Computed values

AuI (space group P4_2/ncm) was studied in RPBE (remark: it relaxed far from the starting structure), where its formation energy equals -0.18 eV per atom. In the lab, AuI (P42/ncm) shows a formation enthalpy of 0 eV/atom (powder, 298.15 K, evaluated thermochemical table).

cubic Mg2Si was studied in OFR2, where its formation energy equals -0.17 eV per atom. As measured, Mg2Si (Fm-3m) has a formation enthalpy of -67 kJ/mol, or -0.23 eV/atom.

Within r²SCAN0, orthorhombic ClKO4 is found to have a formation energy of -0.70 eV per atom. In the lab, ClKO4 (Pnma) shows a formation enthalpy of -433.46 kJ/mol (298 K).

Within vdW-DF3-opt2, As2K3S8Sm (space group C2/c) is found to have a formation energy of -0.96 eV per atom.

Within r²SCAN0, SiU3 (space group I4/mcm) is found to have a formation energy of -0.65 eV per atom. In the lab, it shows a formation enthalpy of -0.239 eV/atom (298 K).

perovskite NaO3Os was studied in revTPSS, where its formation energy equals -1.19 eV per atom.

NNaO2 (space group Imm2) was studied in revPBE+D3, where its formation energy equals -0.89 eV per atom. Experimentally, it has a formation enthalpy of -358.7 kJ/mol, or -0.9294 eV/atom (298 K).

Within GGA-PBEsol, CsSe3YZn (space group Cmcm) is found to have a formation energy of -1.43 eV per atom.

Within revPBE+D3, Mo2S3 (space group P2_1/m) is found to have a formation energy of -0.83 eV per atom. In experiments on it, the formation enthalpy is -102 kcal/mol (298 K).

double perovskite La2MgO6Ti was studied in vdW-DF-cx, where its formation energy equals -3.43 eV per atom.

rock-salt ClNa was studied in SCAN, where its formation energy equals -2.12 eV per atom. As measured, ClNa (Fm-3m) has a formation enthalpy of -411.2 kJ/mol, or -2.131 eV/atom (298 K, Kubaschewski thermochemical tables).

OsO2 (space group P42/mnm) was studied in HSEsol, where its formation energy equals -0.97 eV per atom. As measured, it has a formation enthalpy of -70.4 kcal/mol (298 K).

rutile (O2Ti) was studied in optB88-vdW, where its formation energy equals -3.32 eV per atom. Measurements on O2Ti (P42/mnm) find a formation enthalpy of -218 kcal/mol (rutile, 298 K).

Heusler Co2MnSn was studied in MACE-MPA-0 (a learned potential that was trained on PBE), at its own relaxed structure and not DFT's, where its formation energy equals -0.10 eV per atom. Experiment gives it a formation enthalpy of -62.5 kJ/mol, or -0.162 eV per atom (give or take 0.029, at 298 K, by direct synthesis calorimetry).

CrO6Sc3 (space group R-3) was studied in PBE0, where its formation energy equals -3.42 eV per atom.

Ba3O8V2 (space group R-3m) was studied in vdW-DF2, where its formation energy equals -3.25 eV per atom.